According to PBE+D3, L21 Ni2MnIn has a spin moment of Ni of 0.35 μB and a spin moment of Mn of 3.47 μB. As measured, Ni2MnIn (Fm-3m) has an ordered moment of 0.2 μB (for Ni, 50 K, neutron powder diffraction) and an ordered moment of 3.7 μB (for Mn, 15 K, XMCD). According to hybrid DFT (HSE06), La2O2(SO4) (C2/c) has a calculated least direct gap of 7.01 eV. Experimentally, La2O2(SO4) (C2/c) has a band gap of 5.3 eV (monoclinic). According to rev-vdW-DF2, cubic CeSn3 (Pm-3m) has an elastic constant C33 of 91.7 GPa, an elastic constant C44 of 44.8 GPa and an elastic constant C66 of 44.8 GPa. According to DFT-PBE, delafossite CuFeO2 (R-3m) (remark: without LO-TO splitting) has a top optical phonon of 619 cm-1. Measurements on it find a highest zone-centre phonon of 692 cm⁻¹ (delafossite 3R rhombohedral, single crystal, 300 K, polarized micro-Raman). According to HSE06+D3, NaV2O4 (C2/c) has a calculated band gap of 1.49 eV. According to r²SCAN0, rock-salt VO (Fm-3m) has a volume of 9.9 Å³/atom. Measurements on it find a volume of 8.57 Å³/atom (diffraction). At the DFT (r2SCAN) level, L21 Ni2HfSn shows a lattice constant a of 6.221 Å. Experimentally, it has a = 6.237 Å (AlCu2Mn type, powder). According to hybrid DFT (HSE06), antifluorite dilithium sulfide has a calculated least direct gap of 5.39 eV.